1. trigonal VWS2Se2 (space group P-3m1, No. 164): PBE+D3(BJ) net spin moment 0.14 μB/atom
2. fcc Ag: GGA-PBEsol C44 53.14 GPa, melting temperature 1197 K, Poisson's ratio (Hill) 0.366, longitudinal wave velocity of the polycrystalline aggregate 3.913 km s⁻¹, aggregate shear-wave velocity VS 1.799 km s⁻¹, Debye temperature from elastic wave velocities 236.3 K; vs measured: C44 45.3 GPa (single crystal, 298 K), melting point 1234 K, Poisson's ratio 0.37 (fcc), longitudinal speed of sound 3700 m/s (298 K, approximate typical value), transverse speed of sound 1.6 km/s (0.99 fine), Debye temperature 225 K (bulk)
3. trigonal Zn5CoO6 (space group P3m1, No. 156): SevenNet-l3i5 (machine-learned potential) (remark: without LO-TO splitting) highest-frequency Γ mode without LO–TO splitting 516 cm^-1
4. orthorhombic ZnCd2Te3 (space group Cmc2_1, No. 36), +2% (010) biaxial strain: bond-order (force field) strain energy 5.792 meV/atom, avg. in-plane stress (+ = tension) 1.444 GPa